DFT results

Task: estimate the PBEsol result for NaBiTi2O6 (P4mm, no. 99).
Answer: heat of formation -2.52 eV per atom

Task: estimate the r2SCAN result for CuZnH2 (P4/mmm, no. 123).
Answer: heat of formation 0.56 eV per atom

Q: What does PBE+D3(BJ) give for TiS2 (P-3m1, no. 164)?
A: The ρ_calc is 3.459 g/cc, the ⟨d_NN⟩ is 2.408 angstrom, the a-axis length is 3.356 angstrom, the lattice parameter c is 5.513 angstrom and the average nearest-neighbor distance at the 6-coordinate Ti site is 2.408 angstrom.
Measurements on TiS2 (P-3m1) find a density of 3.22 g/cm³ (hexagonal) and a = 3.407, c = 5.695 Å (CdI2 type, single crystal, X-ray diffraction).

Task: estimate the PBEsol result for ZrO2 (Pca21).
Answer: ρ_calc 6.070 g/cc, ⟨d_NN⟩ 2.068 angstrom, a-axis length 5.258 angstrom, lattice parameter b 5.054 angstrom, lattice parameter c 5.074 angstrom and shortest distance between zirconium and a neighbouring atom 2.037 angstrom
In the lab, it shows a = 5.26, b = 5.068, c = 5.077 Å (diffraction, on the paper's own axes). In the lab, ZrO2 (phase not stated) shows a density of 5.73 g/cm³ (free from Hf).

Task: estimate the PBEsol result for CsO3Cl (P21/m) (remark: doubtful).
Answer: direction-averaged hole mass m_h (harmonic mean) 4.510 m0

Task: estimate the AM05 result for NbPdGe (P4/nmm, no. 129).
Answer: D(E) averaged from about 0.2 eV below to about 0.2 eV above E_F 0.667 states/eV per atom

Q: What does CHGNet 0.3.0 (machine-learned potential) give for SrBaHf2O6 (P4/mmm) (+1.6% biaxial strain in the (110) plane)?
A: The energy relative to the unstrained structure is 6.173 meV atom⁻¹ and the mean in-plane normal stress in the tension-positive convention is 4.147 GPa.

Task: estimate the PBE+D3(BJ) result for rock-salt GeC (Fm-3m, no. 225).
Answer: ρ_calc 6.870 g/cc, ⟨d_NN⟩ 2.171 angstrom, a-axis length 4.342 angstrom and shortest distance between germanium and a neighbouring atom 2.171 angstrom

Task: estimate the PBEsol result for PtSi5C5Sn (P3m1, no. 156) (+0.8% [1-100] uniaxial strain).
Answer: average transverse strain -0.163 %

Task: estimate the r2SCAN result for Co2RhNiP2 (P-62m) (remark: doubtful).
Answer: D(E) averaged from about 0.4 eV below to about 0.4 eV above E_F 0.600 states/eV per atom and electron spin polarization in an energy window around E_F -60.59 %

Task: estimate the LDA (VWN) result for MoReS4 (P-6m2, no. 187).
Answer: calculated band gap 0.00 eV

Task: estimate the HSE06@PBE result for In2S3 (R-3m, no. 166) (+2% uniaxial deformation along [1-100], cell otherwise fixed).
Answer: calculated band gap 1.19 eV
Measurements on unstrained In2S3 (β, I41/amd) find a band gap of 2.0 eV (direct).

Task: estimate the SevenNet-l3i5+D3(BJ) (machine-learned potential) result for ZnSiO3 (Imm2, no. 44) (-1.2% [100] uniaxial strain).
Answer: energy relative to the unstrained structure 1.508 meV atom⁻¹ and longitudinal stress in uniaxial tension (+) or compression (−) -4.583 GPa

Task: estimate the PW91 result for YCuCoP2 (I-4m2) (-4.5% uniaxial strain along [001]).
Answer: D(E) averaged from about 0.2 eV below to about 0.2 eV above E_F 0.360 states/eV per atom

Q: What does r²SCAN+D4 give for In3Al2P5 (I-4m2) (+2% biaxial strain in the (001) plane, other dimensions held)?
A: The direction-averaged hole mass m_h (harmonic mean) is 0.272 m0.

Q: What does WC give for NaCuH2Te2 (Pccm, no. 49)?
A: The volume is 23.5 Å^3/atom.

Task: estimate the PBE result for AgAlMo2O8 (P2, no. 3) (-4.5% biaxial strain parallel to (001), zero out-of-plane strain).
Answer: energy relative to the unstrained structure 47.48 meV atom⁻¹ and mean in-plane normal stress in the tension-positive convention -16.43 GPa

Task: estimate the RPBE result for RuGe (Pm-3m, no. 221).
Answer: G_VRH 67.12 GPa, modulus of elasticity (Hill average) 181.2 GPa, single-crystal elastic constant C11 375.3 GPa, single-crystal elastic constant C12 114.6 GPa, single-crystal elastic constant C44 41.59 GPa and Poisson's ratio (Hill) 0.350

Q: What does LDA give for body-centered cubic Au?
A: The a-axis length is 3.214 angstrom.

Q: What does LDA give for Ta2O5 (I4/mmm, no. 139)?
A: The heat of formation is -2.95 eV per atom.
Experimentally, Ta2O5 (phase not stated) has a formation enthalpy of -2047 kJ/mol, or -3.0308 eV/atom (298 K).

Task: estimate the revTPSS result for Ta (Im-3m).
Answer: volume 17.8 Å^3/atom
As measured, it has a volume of 18.06 Å³/atom (diffraction).

Task: estimate the B3LYP result for Zr2TiGeO8 (Cm) (at 15 GPa).
Answer: calculated band gap 5.35 eV

Q: What does LAK give for HfSnO4 (R-3m, no. 166)?
A: The volume is 11.0 Å^3/atom.

Q: What does PBEsol+D3(BJ) give for In (P6/mmm, no. 191)?
A: The volume is 25.0 Å^3/atom.
Measurements on In (I4/mmm) find a volume of 26.14 Å³/atom (diffraction).

Task: estimate the LDA result for CdZnSiTe4 (C2, no. 5).
Answer: calculated band gap 1.38 eV

Task: estimate the MACE-MPA-0 (machine-learned potential) result for WNbCSi (R3m, no. 160).
Answer: bulk modulus 170 GPa

Q: What does PBE+D3(BJ) give for 1T-PtSe2 (P-3m1, no. 164) (-2% [0001] uniaxial strain)?
A: The lowest Γ-point phonon frequency excluding acoustic modes (imaginary reported as negative) is 159.8 cm⁻¹.

Q: What does PBE give for β-Sn3N4 (P63/m) (-0.75% uniaxial strain along [11-20])?
A: The a-axis length is 8.957 angstrom, the lattice parameter c is 3.474 angstrom, the ρ_calc is 5.707 g/cc, the ⟨d_NN⟩ is 2.051 angstrom, the minimum distance from N to its nearest neighbors is 2.047 angstrom and the maximum first-shell bond length around nitrogen is 2.078 angstrom.
Experiment gives unstrained Sn3N4 (γ, spinel, Fd-3m) a density of 7.42 g/cm³.

Q: What does LDA give for MoTiCN (P4/mmm, no. 123)?
A: The heat of formation is -0.89 eV per atom.

Q: What does SevenNet-0 (machine-learned potential) give for In2GaPAs2 (Imm2) (remark: without LO-TO splitting)?
A: The highest-frequency Γ mode without LO–TO splitting is 299 cm⁻¹.

Task: estimate the r2SCAN result for Al2GeSiO7 (Cm, no. 8).
Answer: electron band mass 0.46 m0

Task: estimate the HSE06@PBE result for AsPSe3 (C2/m, no. 12).
Answer: calculated band gap 0.69 eV